crystal, symmetry, case, method, remark, result, experimental value
IrMn2, "Fd-3m, #227", -, HSE06, -, density of states within about 0.2 eV of the Fermi level 0.678 states/eV per atom; spin polarisation near the Fermi level 33.51 %; largest spin moment on one atom 1.894 μB, -
InSb, C2/m, -, PBEsol+D3, -, volume 25.3 Å³/atom, InSb (F-43m): volume 33.98 Å³/atom (diffraction)
Ag3AsS4 (silver thioarsenate), "I-42m, #121", -, PET-OMAD-S (machine-learned potential), -, volume 21.9 Å³/atom, Ag3AsS4 (Pmn21): volume 22.33 Å³/atom (diffraction)
NaSrHgBi, F-43m, -, LDA, doubtful, hole mass (harmonic mean over directions) 0.284 m_e, -
Heusler Co2FeSi, -, +5.4% shear strain between [001] and [110], optPBE-vdW, "doubtful: the average over energy may be far from the value at the Fermi level itself, and can even change the other way", density of states within about 0.2 eV of the Fermi level 1.190 states/eV per atom, -
PtTe2 (platinum ditelluride), "Pa-3, #205", -, MACE-MPA-0 (machine-learned potential), doubtful: it includes the strain energy of another functional's geometry, energy of formation -0.29 eV/atom, PtTe2 (P-3m1): formation enthalpy -14 kcal/mol (298 K)
Ca3Ga4Sn2, "C2/m, #12", -, PET-OMat-S (machine-learned potential), without LO-TO splitting, top optical phonon 206 cm-1, -
ordered Ge1.5Si1.5C2, "R3m, #160", -, SevenNet-l3i5 (machine-learned potential), without LO-TO splitting, top optical phonon 1032 cm-1, -
BrCl3W, "C2/m, #12", at 1 GPa, vdW-DF-C09, -, volume 22.2 Å³/atom, -
ordered Sn0.5Ge0.5O2, "I-4, #82", -, SCAN0, -, calculated smallest direct gap 5.959 eV, -
InS3Sc, "P2/m, #10", -, HSE06, -, mean electron mass 0.44 m_e, -
Cd4S2SeTe, "Amm2, #38", +1.6% biaxial strain in the (100) plane, LDA, -, volume 27.7 Å³/atom, -
CoMo2Ru7, "P3m1, #156", -, OFR2, doubtful: it includes the strain energy of another functional's geometry, energy of formation 0.08 eV/atom, -
CuHfLa3Se7, "P63, #173", -, PBEsol, doubtful: it relaxed to a cell whose proportions differ from the given one's by over 8%, hole mass (harmonic mean over directions) 1.105 m_e, -
As3GaP2Sb4, "R3m, #160", -, r²SCAN, -, density 4.206 g/cm³; mean distance to the nearest neighbour 2.576 Å; lattice constant a 3.838 Å; lattice constant c 78.32 Å; mean distance from the Sb site to its 4 nearest neighbours 2.941 Å, -
Pd3V, "P63/mmc, #194", -, r²SCAN, -, lowest optical phonon at the zone centre (negative if imaginary) 64.64 cm⁻¹, -
C16H12S2, P21, -, r2SCAN+D3(BJ)-ATM, doubtful, mean electron mass 5.69 m_e, -
layered lithium chromium oxide, -, +1.6% uniaxial strain along [0001], rigid-ion Morse (force field), not the ground state, "energy relative to the unstrained cell 1.172 meV/atom; uniaxial stress, positive in tension 2.669 GPa", -
Hf3Zr3PtSb2, P-62m, -, PBEsol, -, energy of formation -0.76 eV/atom, -
Fe4InTi3, "P4/mmm, #123", -, SevenNet-l3i5 (machine-learned potential), -, bulk modulus 192 GPa, -
C16H22Br6F2As2Sn, P-1, -, r2SCAN+D3(BJ), -, volume 13.6 Å³/atom, -
Bi2PSc4Se, "P4/mmm, #123", -, PET-OMat-S (machine-learned potential), -, elastic constant C44 25.09 GPa; Poisson's ratio (Hill average) 0.268; longitudinal speed of sound in a polycrystal 4.413 km/s; transverse speed of sound in a polycrystal 2.486 km/s; elastic Debye temperature 286.7 K, -
ordered Hf0.5Ti0.5Te2, "P2/c, #13", -, r2SCAN+D3(BJ), -, lattice constant a 6.653 Å; lattice constant b 7.767 Å; lattice constant c 6.705 Å; density 7.062 g/cm³; mean distance to the nearest neighbour 2.798 Å; β of the conventional cell 90.12 °, -
L10 CoPt, "P4/mmm, #123", -, HSE03, "doubtful: the run may have ended in a false, metastable or unconverged electronic or spin state", density of states within about 0.2 eV of the Fermi level 0.384 states/eV per atom; spin polarisation near the Fermi level -38.00 %; largest spin moment on one atom 2.451 μB, "ordered moment 1.7 μB (for Co, on a powder)"